Computed values

1. GaInAs2 (P3m1): PET-MAD-S 1.6 (machine-learned potential) mean atomic volume 25.7 Å3/atom
2. Li6SiWTe8 (P-42m), -1.6% biaxial strain in the (001) plane: r²SCAN+rVV10 mean atomic volume 32.7 Å3/atom
3. IrRu5NbTa (Pmm2): DFT-PBE mean atomic volume 14.8 Å3/atom
4. Mo3WS8 (Cm), +1% axial strain in the [010] direction: GFN1-xTB (tight binding) (remark: doubtful: it relaxed to a cell whose proportions differ from the given one's by over 8%) mean atomic volume 17.5 Å3/atom
5. Al5GaP2Sb4 (Cm), +4.5% axial strain in the [010] direction: PET-OMat-S (machine-learned potential) mean atomic volume 27.3 Å3/atom
6. FeI3O9 (P6_3): PET-OMat-S (machine-learned potential) (remark: not the ground state) mean atomic volume 15.7 Å3/atom
7. MoCaPb2O6 (Fm-3m): SCAN mean atomic volume 14.0 Å3/atom
8. TiSi6C7 (R3m), +0.75% (0001) biaxial strain: MACE-MPA-0 (machine-learned potential) mean atomic volume 11.1 Å3/atom
9. PtTiS4 (C2/m), external pressure of 3 GPa: PBE+D3(BJ) mean atomic volume 17.8 Å3/atom
10. TiZr2HfN4 (Pmm2): DFT-r2SCAN mean atomic volume 11.4 Å3/atom
11. γ-In2S3 (P-3m1), +1% biaxial strain in the (0001) plane: PBE+D3(BJ) mean atomic volume 22.8 Å3/atom; vs observed: unstrained In2S3 (R-3c): volume = 21.83 Å³/atom (diffraction)
12. Cd3SeTe2 (P3m1), external pressure of 4.5 GPa: PBEsol+D3(BJ) mean atomic volume 28.5 Å3/atom
13. Al2GaN3 (Immm), +1% (001) biaxial strain: DFT-PBE mean atomic volume 9.0 Å3/atom
14. brizziite (NaSbO3), +1% (0001) biaxial strain: DFT (LDA) mean atomic volume 12.9 Å3/atom; vs observed: unstrained NaSbO3 (R-3): volume = 12.92 Å³/atom (diffraction)
15. Co4WNb (F-43m), -2.25% axial strain in the [110] direction: DFT-PBEsol mean atomic volume 11.8 Å3/atom
16. zinc-blende SnC (F-43m): DFT-r2SCAN mean atomic volume 16.0 Å3/atom